We ran DFT-r2SCAN on NpCu4Al8 (I4/mmm, No. 139) ((001) plane strained biaxially by +1.5%) and found that its net magnetic moment is 0.34 μB per atom.
We ran rigid-ion Morse (force field) on magnesium aluminate spinel (Fd-3m, No. 227) ((110) plane strained biaxially by -1.5%) and found that its energy relative to the unstrained cell is 4.860 meV/atom and its mean in-plane stress, positive in tension is -5.513 GPa.
When Y2SeO6 (I-42m, No. 121) ((110) plane strained biaxially by -3%) is calculated with DFT-PBEsol, the volume is 12.8 Å³ per atom.
When antifluorite dimagnesium carbide ((001) plane strained biaxially by -0.75%) is calculated with PET-MAD-S 1.6 (machine-learned potential), the energy relative to the unstrained cell is 1.330 meV/atom and the mean in-plane stress, positive in tension is -2.124 GPa.
When Cd3Hg4Se2Te5 (R3m, No. 160) is calculated with SevenNet-0 (machine-learned potential), the elastic constant C44 is 8.16 GPa, the Poisson's ratio (Hill average) is 0.379, the longitudinal speed of sound in a polycrystal is 2.690 km/s, the transverse speed of sound in a polycrystal is 1.187 km/s and the elastic Debye temperature is 122.2 K.
We ran PET-OMat-S (machine-learned potential) on WOS (P4/nmm, No. 129) and found that its volume is 17.5 Å³ per atom.
We ran r²SCAN+SOC on PtPd4Cu3 (Pmmm) and found that its density of states within about 0.2 eV of the Fermi level is 0.774 states/eV per atom.
We ran DFT-HSE06 on CaFeO2 (P4/mmm) (at 4 GPa) and found that its computed band gap is 0.00 eV.
We ran DFT-HSE06 on K2AcBiS4 (P2/m, No. 10) and found that its computed band gap is 2.69 eV.
When ScGaAl2O6 (P-3m1, No. 164) ([0001] axis strained uniaxially by -3%) is calculated with DFT-r2SCAN, the energy relative to the unstrained cell is 8.423 meV/atom and the uniaxial stress, positive in tension is -8.698 GPa.
We ran BEEF-vdW on ScTi5N6 (C2/m, No. 12) (at a pressure of 4 GPa) and found that its density of states within about 0.4 eV of the Fermi level is 0.398 states/eV per atom.
When Pt2Rh3Al5 (P4/mmm, No. 123) is calculated with mBEEF, the density of states within about 0.2 eV of the Fermi level is 0.394 states/eV per atom.
When In3PAsSb (Pm, No. 6) ((001) plane strained biaxially by -1%) is calculated with DFT-PBEsol, the volume is 28.8 Å³ per atom.
We ran DFT-r2SCAN on hafnium oxide (HfO2) (Pa-3, No. 205) and found that its median energy of the optical transitions is 9.346 eV.
When Cr5B3 (I4/mcm, No. 140) ((001) plane strained biaxially by +1.5%) is calculated with SCAN+rVV10, the density of states within about 0.4 eV of the Fermi level is 0.750 states/eV per atom, the energy relative to the unstrained cell is 7.788 meV/atom and the mean in-plane stress, positive in tension is 9.324 GPa.
We ran SevenNet-0 (machine-learned potential) on Sr2RuCoO6 (C2/m) (remark: without LO-TO splitting) and found that its highest zone-center phonon frequency is 580 cm⁻¹.
As measured, CdS (P63mc) has a bulk modulus of 61.5 GPa. When hawleyite (cadmium sulfide) is calculated with CHGNet 0.3.0 (machine-learned potential), the bulk modulus is 41 GPa.
When a 2D slab of Hg6TeS3Se2 is calculated with DFT (LDA), the mean electron effective mass is 0.22 electron masses.
We ran DFT-r2SCAN on RhIn3 (Pnma, No. 62) and found that its density is 8.936 g/cm³, its mean distance to the nearest neighbour is 2.746 Å, its lattice constant a is 7.421 Å, its lattice constant b is 8.372 Å, its lattice constant c is 5.352 Å and its shortest distance from Rh to another atom is 2.739 Å.
We ran DFT-PBEsol on Mn2SiSe4 (I-42m, No. 121) and found that its volume is 23.8 Å³ per atom.
We ran MS-B86bl on Ta2Si2CGe3 (Cmm2, No. 35) (remark: doubtful: it includes the strain energy of another functional's geometry) and found that its formation energy is 0.34 eV per atom.
When carbon dioxide (CO2) (Cmce, No. 64) (at a pressure of 2 GPa) is calculated with DFT (LDA), the lowest optical phonon at the zone centre (negative if imaginary) is 98.18 cm⁻¹.
When Nb3Rh (Pm-3n) is measured, the volume is 16.73 Å³/atom (diffraction). We ran MS-B86bl on Nb3Rh (Pm-3n) and found that its volume is 16.9 Å³ per atom.
When Sc2ZrTiCo4 (P4/mmm) (+1.2% biaxial strain in the (100) plane) is calculated with r²SCAN+rVV10 (remark: doubtful), the density of states within about 0.2 eV of the Fermi level is 0.389 states/eV per atom, the spin polarisation near the Fermi level is 58.69 %, the largest spin moment on one atom is 1.287 μB, the energy relative to the unstrained cell is 3.339 meV/atom and the mean in-plane stress, positive in tension is 2.946 GPa.